First-principles data

We ran DFT (r2SCAN) on Hf₂Zr₂RuRh₃ [P1] and found that its volume per atom is 17.7 Å^3/atom. We ran r2SCAN+D3(BJ) on Nb₂Re₂S₇Te [Pm] and found that its volume per atom is 19.2 Å^3/atom. We ran DFT (PBEsol) on CaCdNb₄O₁₂ [C2/m] (uniaxial strain ε = -0.5% along [010]) and found that its volume per atom is 12.8 Å^3/atom. We ran r2SCAN+D3(BJ) on CFN [Imm2] (3 GPa) and found that its volume per atom is 12.9 Å^3/atom. When HfSSe [P6₃mc] is calculated with DFT (LDA), the volume per atom is 22.4 Å^3/atom. We ran DFT (r2SCAN) on CoTi₂Si₂ [C2/m] and found that its volume per atom is 13.7 Å^3/atom. When Cs₂Rb₂AuBr₂Cl [P2/m] is calculated with PET-OMat-S (machine-learned potential), the volume per atom is 46.0 Å^3/atom. We ran r2SCAN+SOC on ordered GaP₀.₅Sb₀.₅ [P3m1] and found that its volume per atom is 24.4 Å^3/atom. When Ag₂CdGeS₃Te [Pc] is calculated with DFT (r2SCAN), the volume per atom is 24.9 Å^3/atom. We ran DFT (PBEsol) on In₄GaP₄Sb [R3m] and found that its volume per atom is 26.0 Å^3/atom. When NbSbO5 [P4/nmm] is calculated with DFT (PBEsol), the volume per atom is 14.1 Å^3/atom. We ran DFT (r2SCAN) on Ag₃Cu₅ [P2/m] and found that its volume per atom is 13.8 Å^3/atom. When K5AuP2 [R-3m] is calculated with hybrid DFT (HSE06), the volume per atom is 30.4 Å^3/atom. In the lab, K5AuP2 (P63/mmc) shows a volume of 32.18 Å³/atom (diffraction). We ran DFT (PBEsol) on MoRh₆Sn [P4/mmm] (under biaxial strain of +1% in the (001) plane) and found that its volume per atom is 14.6 Å^3/atom. When FeMnNi₃ [Cmcm] is calculated with PET-OMat-S (machine-learned potential), the volume per atom is 11.6 Å^3/atom. We ran PET-OMat-S (machine-learned potential) on NbPd₂ [Immm] and found that its volume per atom is 16.0 Å^3/atom. When W₃Zn₃O₈ [R3̄m] is calculated with DFT (PBEsol), the volume per atom is 10.8 Å^3/atom. We ran WC on TiMnFe₂Ir₂Al₂ [P4̄m2] and found that its volume per atom is 12.8 Å^3/atom. When Ge₂H₄O₂SSe [Pc] (3 GPa) is calculated with HSE06+D3, the volume per atom is 13.0 Å^3/atom. When Ca₂Rh₃Pt [R3̄m] is calculated with DFT (r2SCAN), the volume per atom is 17.9 Å^3/atom. When CCl₃F₃Si [C2/m] is calculated with r2SCAN+D3(BJ), the volume per atom is 20.7 Å^3/atom. In experiments on it, the volume is 21.24 Å³/atom (diffraction). When C₃H₉ISn [P2₁/m] (1.5 GPa) is calculated with DFT (LDA), the volume per atom is 10.6 Å^3/atom. When C₁₀H₆N₂O₄ [P1̄] (4.5 GPa) is calculated with DFT (LDA) (remark: doubtful: the cell isn't fully relaxed), the volume per atom is 7.8 Å^3/atom. As measured, C10H6N2O4 (P-1) at ambient pressure has a volume of 10.78 Å³/atom (diffraction). When Fe₃GaN [Cmcm] (under biaxial strain of +1.5% in the (001) plane) is calculated with hybrid DFT (HSE06) (remark: doubtful), the volume per atom is 12.4 Å^3/atom.